Computed values

With HISS, we obtain for Ba2Cu2HfSeS4 (space group C2/m) a theoretical bandgap energy of 1.21 eV. Calculations on rhombohedral LuScB2O6 (space group R-3) (+0.5% uniaxial strain along [0001]) with r²SCAN yield a volume of 10.7 Å^3/atom. Calculations on trigonal intermetallic V5Mo (space group P-3m1) with GGA-PBEsol yield a minimum optical phonon frequency ω_min at the Γ point (imaginary modes negative) of 184.8 cm-1. With r²SCAN, we obtain for tetragonal Bi2CuO4 (bismuth copper oxide) (space group P4/ncc) (remark: not the ground state) a highest spin moment of any atom of 0.632 μB. In experiments on it, the ordered moment is 0.93 μB (for Cu, 1.5 K, neutron powder diffraction). With r²SCAN, we obtain for monoclinic intermetallic Y3Zn2Ga (space group C2/m) a density of states N(E) averaged over approximately EF ± 0.4 eV of 0.669 states/eV per atom. With GGA-PBEsol, we obtain for Ge7Sn3 (space group Imm2) a B0 of 57 GPa. With r²SCAN+SOC, we obtain for orthorhombic intermetallic TiIr (space group Cmcm) a formation energy from the elements of -0.95 eV atom⁻¹. With GGA-PBEsol, we obtain for tetragonal intermetallic Ir2CuZn5 (space group I4/mmm) (remark: without LO-TO splitting) a highest phonon wavenumber at q = 0 (without LO–TO splitting) of 243 cm-1.